First-principles data

compound & symmetry & system & theory & remark & result & experimental value \\
\hline
Al3SbAs2 & I-4m2 & - & PBEsol & - & elastic constant C13 49.09 GPa; elastic constant C33 95.27 GPa; elastic constant C44 44.60 GPa; Poisson's ratio (Hill average) 0.272; Vickers hardness (empirical estimate) 5.270 GPa; longitudinal speed of sound in a polycrystal 5.338 km/s & - \\
ScSbSe3 & R3m & at 8 GPa & PBEsol & - & volume 21.2 Å³/atom & - \\
cobalt disilicide & #123 & - & PBEsol & - & density of states within about 0.2 eV of the Fermi level 0.578 states/eV per atom; largest spin moment on one atom 0.103 μB & - \\
sodium copper rhenium oxide (NaCuRe2O8) & #82 & - & r²SCAN & - & energy of formation -1.63 eV/atom & - \\
BaCaTi2O6 & Imm2 & -1% biaxial strain in the (001) plane & MACE-MPA-0+D3(BJ) (machine-learned potential) & - & volume 12.0 Å³/atom & - \\
ZrO2 & P42/nmc & -1% biaxial strain in the (001) plane & PBEsol & without LO-TO splitting & top optical phonon 658 cm-1 & unstrained ZrO2 (tetragonal, P42/nmc): highest zone-centre phonon = 648 cm⁻¹ (powder, Raman spectroscopy) \\
ordered NiGe0.5Si0.5 & #4 & - & MACE-MPA-0 (machine-learned potential) & - & volume 12.1 Å³/atom & - \\
gallium vanadate & #65 & - & r²SCAN & - & volume 9.8 Å³/atom & - \\
ordered In1.5Ga0.5O3 & #146 & - & HSE06@PBE & - & computed band gap 2.59 eV & - \\
HgCdSTe & #160 & - & Stillinger-Weber (force field) & - & elastic constant C44 21.16 GPa; Poisson's ratio (Hill average) 0.308; longitudinal speed of sound in a polycrystal 3.350 km/s; transverse speed of sound in a polycrystal 1.764 km/s; elastic Debye temperature 191.1 K & - \\
hexagonal close-packed titanium & - & - & PBEsol & - & density 4.764 g/cm³; mean distance to the nearest neighbour 2.839 Å; lattice constant a 2.898 Å; lattice constant c 4.588 Å; mean distance from the Ti site to its 12 nearest neighbours 2.869 Å & density = 4.5 g/cm³ (α, hexagonal), a = 2.95, c = 4.683 Å (α, hcp, commercially pure) \\
MgHfAgTl intermetallic & #216 & - & r²SCAN & - & volume 20.4 Å³/atom & - \\
tungsten & #229 & - & revPBE & - & density of states within about 0.2 eV of the Fermi level 0.456 states/eV per atom; mean Fermi velocity 7.933 10⁵ m/s; shear modulus (Hill average) 148.1 GPa; Young's modulus (Hill average) 381.0 GPa; elastic constant C11 503.8 GPa; elastic constant C12 194.5 GPa & shear modulus = 160 GPa (isotropic-solid value), Young's modulus = 410 GPa (wire), C11 = 522.4 GPa (bcc, 298 K), C12 = 198 GPa (cubic, single crystal, 293 K) \\
KNaCl2 & P-3m1 & -0.75% biaxial strain in the (0001) plane & TASK & - & computed smallest direct gap 8.529 eV & - \\
Hf3V2CN4 & #160 & - & AM05 & doubtful & density of states within about 0.2 eV of the Fermi level 0.570 states/eV per atom & - \\
ordered Sc0.5Ga0.5N & #160 & on the lattice of InGaN2 & RPBE & - & computed band gap 1.83 eV & - \\